{"formula": "Pt3Al2", "sg": "P63/mmc", "case": "(10-11) surface, 8.8 Å film", "xc": "r2SCAN", "work function φ [eV]": 4.8}
{"formula": "Sr6Co2C6P5N", "sg": "No. 6", "xc": "HSE06", "volume [Å^3/atom]": 22}
{"formula": "Ba3MgAg2", "sg": "No. 123", "xc": "r2SCAN+SOC", "electronic density of states near the Fermi level (within about 0.4 eV) [states/eV per atom]": 0.867}
{"formula": "Hg2V2O7", "sg": "No. 12", "xc": "PBEsol", "volume [Å^3/atom]": 15, "lab value": "Hg2V2O7 (Pnma): volume 12.73 Å³/atom (diffraction)"}
{"formula": "Ti4TaAl5", "sg": "No. 123", "xc": "MS-PBEl", "remark": "doubtful: it includes the strain energy of another functional's geometry", "formation energy per atom [eV/atom]": -0.4}
{"formula": "Ge4Se3Te", "sg": "No. 11", "case": "2D sheet, 1 monolayer", "xc": "LDA", "remark": "doubtful: it relaxed to a cell whose proportions differ from the given one's by over 8%", "theoretical direct gap Eg,dir [eV]": 0.762}
{"formula": "MnCO3", "sg": "No. 13", "case": "neutral Mn vacancy defect, cell size N_atoms = 40", "xc": "TASK", "remark": "not the ground state", "total magnetic moment per cell [Bohr magnetons]": 33, "maximum spin magnetic moment on a single atom [Bohr magnetons]": 4.644}
{"formula": "CsPO2H2", "sg": "No. 62", "case": "(0 1 0) slab, t_film = 9.9 Å", "xc": "PBEsol", "EA [eV]": 0.8}